First-principles data

Co2FeAl in Cmcm / EAM (force field) / V/N 12.2 Å³ per atom
SnSi5C6 in P3m1, #156 / MACE-MPA-0 (machine-learned potential) / V/N 11.4 Å³ per atom
BN in F-43m, -1.6% biaxial strain in the (001) plane / GFN1-xTB (tight binding) / V/N 5.8 Å³ per atom [lab value: unstrained BN (F-43m): volume = 5.91 Å³/atom (diffraction)]
rock-salt rubidium chloride, pressure: 1 GPa / r2SCAN / V/N 34.3 Å³ per atom [lab value: RbCl (Fm-3m) at ambient pressure: volume = 35.63 Å³/atom (diffraction)]
Fe3Zn4 in C2/m, #12 / MACE-MPA-0 (machine-learned potential) (remark: doubtful: it relaxed to a cell whose proportions differ from the given one's by over 8%) / V/N 12.9 Å³ per atom
wurtzite gallium(III) arsenide in P63mc, #186 / Tersoff (force field) / V/N 22.6 Å³ per atom [lab value: GaAs (F-43m): volume = 22.59 Å³/atom (diffraction)]
YMnCo in Imma, #74 / PBEsol / V/N 15.2 Å³ per atom
CeCdCuO4 in I4mm, #107, +0.5% [110] uniaxial strain / PBEsol / V/N 12.4 Å³ per atom
orthorhombic perovskite barium titanium oxide / LDA / V/N 12.4 Å³ per atom [lab value: volume = 12.85 Å³/atom (diffraction)]
TiWO5 in Amm2, #38, +1.2% (001) biaxial strain / vdW-DF-C09 / V/N 13.1 Å³ per atom
TaW2MoS8 in Pmm2, #25 / rev-vdW-DF2 / V/N 18.2 Å³ per atom
ordered GaSe0.5S0.5 in P3m1, #156 / SevenNet-l3i5+D3(BJ) (machine-learned potential) / V/N 23.0 Å³ per atom
CdZnSSe in Pmm2, +1.6% biaxial strain in the (001) plane / Stillinger-Weber (force field) / V/N 24.1 Å³ per atom
HfZrVRe3 in P63mc / PBE / V/N 17.2 Å³ per atom
BT2 in C2/m, #12 / SevenNet-0 (machine-learned potential) / V/N 13.2 Å³ per atom [lab value: volume = 12.68 Å³/atom (diffraction)]
KI in P63/mmc, at 1 GPa / PET-MAD-S 1.6 (machine-learned potential) / V/N 41.4 Å³ per atom [lab value: KI (Fm-3m) at ambient pressure: volume = 43.78 Å³/atom (diffraction)]
Au3In2Ag in C2/m / PET-OMAD-S (machine-learned potential) (remark: doubtful: it relaxed to a cell whose proportions differ from the given one's by over 8%) / V/N 18.8 Å³ per atom
CsAlS2 in Fd-3m, #227 / WC / V/N 32.5 Å³ per atom
VMoN2 in P3m1, #156, -1% (0001) biaxial strain / MACE-MPA-0 (machine-learned potential) / V/N 9.3 Å³ per atom
In2GaAlSb4 in R3m / LDA / V/N 30.9 Å³ per atom
rutile-type palladium difluoride / PBE / V/N 14.2 Å³ per atom [lab value: volume = 13.87 Å³/atom (diffraction)]
ordered Mg0.5Cd0.5O in P4/mmm, #123 / rev-vdW-DF2 / V/N 12.3 Å³ per atom
FeCo3 in P-3m1, #164, P-3m1-type order, 25% pairs of dissimilar atoms / MEAM (force field) / V/N 11.2 Å³ per atom
Cd2SSe in R-3m / r2SCAN / V/N 21.7 Å³ per atom